First-principles data

Q: What does HSE06@PBE give for SrCaNCl in R3m (+2.4% biaxial strain in the (0001) plane)?
A: The theoretical E$_{g}$^dir is 3.318 eV.

Q: What does GW (G0W0@PBE) give for orthorhombic Al$_{4}$PBi$_{2}$Sb in Pmm2?
A: The theoretical E$_{g}$^dir is 0.755 eV.

Q: What does r²SCAN give for tetragonal PtS (ε$_{biax}$ = +1.5% in the (001) plane, all other strains zero)?
A: The theoretical E$_{g}$^dir is 0.713 eV.
Measurements on unstrained PtS (P42/mmc) find a band gap of 1.4 eV (powder, diffuse reflectance).

Q: What does GW (G0W0@LDA) give for fluorite HfO$_{2}$?
A: The theoretical E$_{g}$^dir is 5.519 eV.
Measurements on HfO2 (phase not stated) find a smallest direct gap of 5.9 eV.

Task: estimate the LDA result for a freestanding sheet of ZrSn$_{3}$S$_{8}$.
Answer: theoretical E$_{g}$^dir 1.069 eV

Task: estimate the HSEsol result for a freestanding sheet of GeSe (in the unit cell of GeTe).
Answer: theoretical E$_{g}$^dir 1.525 eV

Q: What does HSE give for hexagonal Sn$_{3}$Si$_{3}$N$_{8}$ in P$\bar{6}$?
A: The theoretical E$_{g}$^dir is 2.821 eV.

Task: estimate the SCAN result for trigonal Si$_{6}$GeC$_{5}$ in P31m.
Answer: theoretical E$_{g}$^dir 1.864 eV